Simulation summary

Calculations on rhombohedral CsScTe₂ (No. 166) with DFT-PBEsol yield an average volume per atom of 34.4 Å^3/atom. Calculations on Pb4CGe3 (Amm2) with DFT-PBEsol (remark: without LO-TO splitting) yield a highest phonon wavenumber at q = 0 (without LO–TO splitting) of 725 cm⁻¹. Calculations on rhombohedral BaCaBiBr (No. 166) with PET-OMat-S (machine-learned potential) yield a lowest zone-center optical phonon frequency (negative if imaginary) of 36.77 cm⁻¹, a Tr(κ_L)/3 at 300 K of 1.007 W/m-K, a lattice thermal conductivity κ_⊥ (normal to c) at 300 K of 1.005 W/m-K, a κ_L,c(300 K) of 1.010 W/m-K and a lattice thermal conductivity (κ_xx + κ_yy + κ_zz)/3 at 300 K with one isotope per element of 1.009 W/m-K. With DFT (LDA), we obtain for tetragonal NiRhSi₄ (No. 123) (remark: doubtful) a density of states within about 0.4 eV of the Fermi energy of 0.237 states/eV per atom. With DFT-HSE06, we obtain for trigonal GeSe (No. 156) a theoretical VBM–CBM gap of 0.55 eV. Measurements on GeSe (orthorhombic, Pnma) find a band gap of 1.16 eV. Calculations on orthorhombic TiMoSi (No. 46) with TPSS yield a density of states within about 0.2 eV of the Fermi energy of 0.685 states/eV per atom. With DFT-PBEsol, we obtain for Ga2Te5 (I4/m) (-2.4% uniaxial strain along [001]) an energy relative to the unstrained structure of 3.449 meV atom⁻¹ and a longitudinal stress in uniaxial tension (+) or compression (−) of -1.531 GPa. With PET-OMAD-S (machine-learned potential), we obtain for Sr2PtH4 (I4/mmm) a K_0 of 44 GPa. Calculations on hexagonal BaMg₃Se₄ (No. 194) with DFT-r2SCAN yield an average electron effective mass of 0.92 m0. Calculations on tetragonal SrPb₂Bi (No. 123) with DFT-PBEsol (remark: doubtful) yield a mean carrier speed at the Fermi energy of 6.284 10⁵ m/s. Calculations on orthorhombic SrCdO₂ (No. 62) with DFT-PBEsol yield an average electron effective mass of 0.25 m0. With DFT-PBEsol, we obtain for triclinic Na₂Au₂Ba₂Te₃Se (No. 1) a static ε_r of 12.1. With MACE-MPA-0 (machine-learned potential), we obtain for tetragonal Ti₃TaIn₂ (No. 123) (P = 2.5 GPa) an average volume per atom of 18.4 Å^3/atom. Calculations on tetragonal Pd₃Ga₂ (No. 139) with DFT-r2SCAN yield an E_f of -0.59 eV atom⁻¹. Calculations on rhombohedral YMn₂Zn (No. 160) with RPA@PBEsol (remark: doubtful: it includes the strain energy of another functional's geometry) yield an E_f of 0.02 eV atom⁻¹. Calculations on monoclinic LiNb₃O₈ (No. 15) with r2SCAN+D3(BJ) yield an average volume per atom of 11.3 Å^3/atom. When LiNb3O8 (P21/c) is measured, the volume is 11.40 Å³/atom (diffraction). Calculations on hexagonal KIF₂ (No. 194) ((10-10)-plane biaxial strain: -3%) with WC yield an energy relative to the unstrained structure of 4.762 meV atom⁻¹ and a mean biaxial stress (tension positive) of -1.016 GPa. Calculations on Y3CoNi2 (P4/mmm) with MACE-MPA-0 (machine-learned potential) yield an average volume per atom of 19.4 Å^3/atom. Calculations on delafossite CuGaO₂ (No. 166) ((10-10)-plane biaxial strain: -0.5%) with DFT (LDA) yield a theoretical VBM–CBM gap of 1.18 eV. As measured, unstrained CuGaO2 (R-3m) has a band gap of 2.55 eV (powder, optical absorption). Calculations on rhombohedral CdCu₄S₄Se (No. 160) with DFT-r2SCAN yield a lowest zone-center optical phonon frequency (negative if imaginary) of 28.99 cm⁻¹. Calculations on zinc blende AlP ((111)-plane biaxial strain: +3%) with optPBE-vdW yield an energy relative to the unstrained structure of 20.52 meV atom⁻¹ and a mean biaxial stress (tension positive) of 5.033 GPa. With rMS-RPBEl, we obtain for K2InBr5 (C2) an average electron effective mass of 0.81 m0. With MACE-MPA-0 (machine-learned potential), we obtain for orthorhombic ZnBiP (No. 24) an E_f of 0.05 eV atom⁻¹. With PBEsol+SOC, we obtain for tetragonal BaTiN₂ (No. 129) (remark: doubtful: it includes the strain energy of another functional's geometry) an E_f of -1.45 eV atom⁻¹.